| compound | symmetry | case | theory | remark | result | lab value |
|---|---|---|---|---|---|---|
| tetragonal TlGaTe₂ | I4/mcm, no. 140 | - | PBEsol | - | unit cell dimension a 8.348 Å; lattice constant c 6.766 Å; mass density 7.457 g/cc; average nearest-neighbour interatomic distance 2.838 Å; shortest Te–neighbor distance in the first coordination shell 2.656 Å; distance from Te to its farthest first-shell neighbor 2.656 Å | a = 8.429 Å |
| trigonal ordered In₀.₅Al₀.₅N | P3m1, no. 156 | under 3 GPa pressure | PBE | - | unit cell dimension a 3.314 Å; lattice constant c 5.465 Å; mass density 5.426 g/cc; average nearest-neighbour interatomic distance 1.958 Å; shortest Al–neighbor distance in the first coordination shell 1.870 Å; distance from Al to its farthest first-shell neighbor 1.989 Å | - |
| monoclinic TiGe₂O₆ | C2, no. 5 | - | optB88-vdW | - | electron band mass 1.35 m_e | - |
| cubic Sc2O3 | Ia-3 | +2.25% shear strain between [001] and [110] | r2SCAN | - | electron band mass 1.16 m_e | - |
| rhombohedral AuGaSTe | R3m, no. 160 | under 0.5 GPa pressure | r2SCAN+rVV10 | - | D(E) averaged from about 0.2 eV below to about 0.2 eV above EF 0.090 states/eV per atom | - |
| trigonal FeCoPd | P3m1, no. 156 | +2% strain along [0001], no Poisson relaxation | PBEsol | - | magnetic moment per atom 1.57 μB/atom | - |
| tetragonal ordered Sn₀.₁₂₅Ge₀.₁₂₅Si₀.₇₅ | P4̄2m, no. 111 | - | PBE0@PBE | - | calculated bandgap 1.26 eV | - |
| hexagonal Pt₂Sn | P6₃/mmc, no. 194 | under 20 GPa pressure | MACE-MPA-0 (machine-learned potential) | - | V/N 16.0 Å3/atom | - |
| WSiC2 | P63mc | -1.2% biaxial strain in the (10-10) plane | PBEsol | - | D(E) averaged from about 0.2 eV below to about 0.2 eV above EF 0.455 states/eV per atom | - |
| tetragonal KCuMoN₂ | P4̄m2, no. 115 | - | PBE | doubtful: it includes the strain energy of another functional's geometry | E_form 0.06 eV/atom | - |
| Hf2S2SeTe | Pm | - | PBE+D3(BJ) | - | mass density 7.210 g/cc; average nearest-neighbour interatomic distance 2.593 Å; unit cell dimension a 6.241 Å; b-axis lattice constant 3.577 Å; lattice constant c 12.96 Å; lattice angle β of the conventional cell 91.42 degrees | - |
| trigonal ZrGeHf₂O₈ | P3, no. 143 | under 8 GPa pressure | MACE-MPA-0 (machine-learned potential) | - | V/N 19.4 Å3/atom | - |
| orthorhombic RuCo₂NiSi₈ | Pmmm, no. 47 | under biaxial strain of -0.75% in the (001) plane | r2SCAN | - | V/N 13.1 Å3/atom | - |
| trigonal WTaSe₃Te | P3m1, no. 156 | uniaxial strain ε = -2.4% along [112̄0] | LDA (VWN) | - | D(E) averaged from about 0.2 eV below to about 0.2 eV above EF 0.692 states/eV per atom | - |
| SnSO4 | - | sheet, +0.5% biaxial strain in its plane | PBEsol | - | conduction band minimum below the vacuum level 3.56 eV | - |
| trigonal ordered SnS₁.₅Se₀.₅ | P3m1, no. 156 | under biaxial strain of +1% in the (0001) plane | GW (G0W0@LDA) | - | calculated bandgap 0.97 eV | - |
| tetragonal LuSiGeNbO₈ | I4̄m2, no. 119 | under 8 GPa pressure | r2SCAN | - | V/N 10.9 Å3/atom | - |
| AgFe11O17 | Cm | - | PBE+U | - | V/N 12.8 Å3/atom | - |
| orthorhombic V₃Mn₃Sn₂ | Amm2, no. 38 | under biaxial strain of +1.6% in the (001) plane | r2SCAN | doubtful | magnetic moment per atom 0.56 μB/atom | - |
| tetragonal Ti₂RuCu | P4mm, no. 99 | - | PBE | doubtful: it includes the strain energy of another functional's geometry | E_form -0.19 eV/atom | - |
| hexagonal La₂YAlO₆ | P6̄m2, no. 187 | - | r2SCAN | - | unit cell dimension a 3.811 Å; lattice constant c 12.06 Å; mass density 5.362 g/cc; average nearest-neighbour interatomic distance 2.111 Å | - |
| cubic Ge₃As₄ | I4̄3d, no. 220 | - | SevenNet-0 (machine-learned potential) | - | E_form 0.07 eV/atom | - |
| tetragonal CsPbBr₂Cl | P4/mmm, no. 123 | under biaxial strain of +1.6% in the (100) plane | GW (G0W0@LDA) | - | calculated bandgap 2.84 eV | unstrained CsPbBr2Cl (alloy, Pnma): band gap = 2.59 eV |
| cubic AgTaO₃ | Pm3̄m, no. 221 | - | PBEsol | - | V/N 12.4 Å3/atom | AgTaO3 (R3c): volume = 12.10 Å³/atom (diffraction) |